Calculated properties

Ge6Ni7Zr4 [Im-3m, cubic] | r2SCAN meta-GGA | Ge quadrupolar coupling constant CQ (absolute value) 35.9 MHz | highest-frequency Ge NQR line 5.99 MHz
Mg3ScZn4 [I4/mmm, tetragonal] | r2SCAN meta-GGA | CIE 1976 lightness 86 | CIELAB a* 1 | colour coordinate b* 5 | C* (CIELAB color) 5
K2ReH9 [P-62m] | r2SCAN meta-GGA | band-gap shift per unit pressure -67.3 meV/GPa | calculated band-gap deformation potential dE_g/d ln V 1.31 eV | calculated direct-gap volume deformation potential aV 0.19 eV | B 19.5 GPa
Ir3NiRu2 [C2/m, monoclinic] | r2SCAN meta-GGA | principal EFG component Vzz at the Ni site 1.72 ×10²¹ V/m² | η of the EFG at Ni 0.37 | Ni quadrupolar coupling constant CQ (absolute value) 6.72 MHz | highest-frequency Ni NQR line 3.44 MHz | principal EFG component Vzz at the Ru site -3.30 ×10²¹ V/m² | η of the EFG at Ru 0.30
Mo2V2W [C2/m, monoclinic] | r2SCAN meta-GGA | principal EFG component Vzz at the W site -2.13 ×10²¹ V/m² | η of the EFG at W 0.90
Al12CrFe [Amm2, orthorhombic] | r2SCAN meta-GGA | heat of formation -0.09 eV atom⁻¹
CaCuGe2O6 [C2/c, monoclinic] | r2SCAN meta-GGA | V/N 13.2 A^3/atom; vs measured: CaCuGe2O6 (P21/c): volume = 11.71 Å³/atom (150 K, diffraction)
AgAlBaGa2 [I-4m2, tetragonal] | r2SCAN meta-GGA | bulk modulus K 57 GPa